Calculated properties

1. Co8MoNbTa2 [P3m1, trigonal], ε_biax = +1.6% in the (0001) plane: DFT-PBE cell volume per atom 12.8 Å³/atom
2. NaSr3BiO6 [R-3c], -1.2% uniaxial strain along [1-100]: DFT-PBE cell volume per atom 15.8 Å³/atom
3. V5HfCN5 [P3m1, trigonal], ε_biax = -1.2% in the (0001) plane: DFT-r2SCAN cell volume per atom 9.2 Å³/atom
4. ordered Ge1.5Sn1.5N4 [Pm, monoclinic], under uniaxial strain of -2% in the [001] direction: PET-OMat-S (machine-learned potential) cell volume per atom 14.7 Å³/atom
5. Al3SbAs2 [P3m1], -3% biaxial strain in the (0001) plane: PBEsol+D3 cell volume per atom 23.5 Å³/atom
6. BiInCu4 [P-6m2, hexagonal]: DFT-PBE cell volume per atom 17.3 Å³/atom
7. iridium oxide [P4_2/mnm, tetragonal], ε_biax = +1% in the (110) plane: PET-MAD-S 1.6 (machine-learned potential) cell volume per atom 10.8 Å³/atom; vs experiment: unstrained IrO2 (P42/mnm): volume 10.68 Å³/atom (diffraction)
8. strontium zirconate [Imma, orthorhombic]: DFT-PBE cell volume per atom 14.3 Å³/atom; vs experiment: SrZrO3 (Pnma): volume 13.79 Å³/atom (diffraction)
9. SnZrPb2O6 [Amm2, orthorhombic], at a pressure of 6 GPa: DFT-r2SCAN cell volume per atom 13.7 Å³/atom
10. ordered In0.4Al0.6P0.6As0.4 [R3m, rhombohedral], ε_biax = +2.4% in the (0001) plane: GFN1-xTB (tight binding) cell volume per atom 24.0 Å³/atom
11. AgLiCSe3 [Cc, monoclinic], at a pressure of 1.5 GPa: BLYP+D3 cell volume per atom 20.6 Å³/atom
12. rock-salt magnesium sulfide: CHGNet 0.3.0 (machine-learned potential) cell volume per atom 17.9 Å³/atom; vs experiment: volume 17.61 Å³/atom (diffraction)
13. Fe2NiB [I-4], +0.5% biaxial strain in the (001) plane: DFT-PBEsol cell volume per atom 9.2 Å³/atom
14. InGaSe2 [P-6m2]: MACE-MPA-0+D3(BJ) (machine-learned potential) cell volume per atom 27.5 Å³/atom
15. Zn6S2Se3Te [P3m1]: PET-OMAD-S+D3(BJ) (machine-learned potential) cell volume per atom 21.5 Å³/atom
16. ordered Ge0.5Si0.5O2 [Cmmm, orthorhombic]: DFT-PBEsol cell volume per atom 8.6 Å³/atom
17. CdI2-type titanium ditelluride, ε_biax = -0.8% in the (0001) plane: r²SCAN+D3(BJ) cell volume per atom 26.7 Å³/atom; vs experiment: unstrained TiTe2 (P-3m1): volume 26.76 Å³/atom (diffraction)
18. ZrMnCu2 [P4mm]: PET-OMat-S (machine-learned potential) cell volume per atom 15.2 Å³/atom
19. PbPdS2 [Imma]: DFT-PBEsol cell volume per atom 21.4 Å³/atom
20. Sn4MgO5 [P6_3mc, hexagonal]: SevenNet-l3i5 (machine-learned potential) (remark: doubtful: it relaxed to a cell whose proportions differ from the given one's by over 8%) cell volume per atom 20.8 Å³/atom
21. B20 cobalt monosilicide, ε_biax = -1% in the (001) plane: PET-OMat-S (machine-learned potential) cell volume per atom 10.7 Å³/atom
22. ordered LiTa0.5Nb0.5O3 [P4/m, tetragonal]: DFT-r2SCAN cell volume per atom 11.3 Å³/atom
23. ordered Zn0.5Cd0.5S0.5Se0.5 [Pm, monoclinic], under uniaxial strain of -1% in the [010] direction: Stillinger-Weber (force field) cell volume per atom 23.6 Å³/atom
24. ordered Ge1.5Si1.5N4 [P-6, hexagonal]: PET-OMAD-S+D3(BJ) (machine-learned potential) cell volume per atom 11.2 Å³/atom